Computed values

Crystal	Symmetry	System	expt.	Method	Result
Hf2MgN	Cmcm	-	-	r²SCAN	cell volume per atom 16.8 Å3/atom
PbCdSn2Se4	P2/m	+0.75% uniaxial strain along [100]	-	PET-MAD-S 1.6 (machine-learned potential)	cell volume per atom 26.9 Å3/atom
Mg2CuSn	P4/mmm	-	-	GGA-PBEsol	formation enthalpy -0.09 eV atom⁻¹
NiCu	I41/amd	-	-	HSE	theoretical bandgap energy 0.00 eV
ScBrI2	C2/m	at 6 GPa	-	rVV10	lowest ω_opt(Γ) (< 0 if imaginary) 44.34 1/cm
ScVO4	P2/c	-	ScVO4 (I41/amd): optical gap 3.49 eV (77 K, lowest band of the luminescence excitation spectrum)	HSEsol	theoretical minimum direct band gap 3.474 eV
Mg3CdSTe3	R3m	-	-	AM05	hole effective mass (harmonic mean over directions) 0.387 m₀
BGa2As2Sb	P3m1	-	-	PET-OMat-S (machine-learned potential)	lowest ω_opt(Γ) (< 0 if imaginary) 52.63 1/cm; average κL at 300 K 29.24 W/m·K; in-plane (⊥ c) lattice thermal conductivity at 300 K 32.46 W/m·K; c-axis lattice thermal conductivity at 300 K 22.81 W/m·K; κl,avg (300 K, no isotope scattering) 30.06 W/m·K